Simulation summary

In experiments on unstrained LiNbO3 (R3c), the band gap is 4.09 eV (UV absorption edge). We ran HSE06@PBE on ferroelectric LiNbO3 (+1% uniaxial strain along [1-100], other dimensions held) and found that its calculated band gap is 5.44 eV. When TaVSe5 (tantalum vanadium selenide) [I4mm] (at 1.5 GPa) is calculated with GGA-PBEsol, the lattice constant a is 6.559 Å, the lattice constant c is 11.40 Å, the density is 4.245 g/cm³, the mean distance to the nearest neighbour is 2.309 Å, the shortest distance from Ta to its first shell of neighbours is 2.338 Å and the longest distance from Ta to its first shell of neighbours is 2.439 Å. We ran MACE-MPA-0 (machine-learned potential) on AuCu3O2 (gold copper oxide) [R-3m] and found that its elastic constant C44 is 2.01 GPa, its Poisson's ratio (Hill average) is 0.475, its longitudinal speed of sound in a polycrystal is 3.414 km/s, its transverse speed of sound in a polycrystal is 0.747 km/s and its elastic Debye temperature is 104.8 K. Experiment gives unstrained Fe (Im-3m) a volume of 11.64 Å³/atom (10 K, diffraction). We ran MEAM (force field) on Fe [I4/mmm] (+0.8% uniaxial strain along [100]) and found that its volume is 11.8 Å³ per atom.